First-principles data

## Tl4SiGeS10 (P1, triclinic)
HSE06 results
calculated Eg (direct): 1.981 eV

## BaNbAs2 (R-3m, rhombohedral)
HSE06 results
density of states within about 0.2 eV of the Fermi energy: 0.562 states/eV per atom
average vF: 4.122 10⁵ m/s

## W2Mo2CrC5 (Amm2, orthorhombic)
GGA-PBEsol results
remark: doubtful: it includes the strain energy of another functional's geometry
ΔHf: -0.20 eV per atom

## dry ice (carbon dioxide), P = 8 GPa
r²SCAN+D3(BJ) results
cell volume per atom: 10.5 Å³/atom
measured: CO2 (Pa-3) at ambient pressure: volume = 14.82 Å³/atom (150 K, diffraction)

## Ba6FeCoC8 (P-1)
GGA-PBEsol results
lattice constant a: 6.224 Å
b-axis length: 6.231 Å
unit-cell edge length c: 8.721 Å
calculated density: 5.376 g/cm^3
mean nearest-neighbor separation: 1.958 Å

## BaCdPt (P4/nmm, tetragonal)
HSE06 results
density of states within about 0.2 eV of the Fermi energy: 0.211 states/eV per atom

## MnRuZnGa (F-43m, cubic), magnetic configuration: parallel
WC results
calculated bandgap energy: 0.00 eV

## SnZrSe3Te (Pm, monoclinic)
LDA results
density of states within about 0.2 eV of the Fermi energy: 0.198 states/eV per atom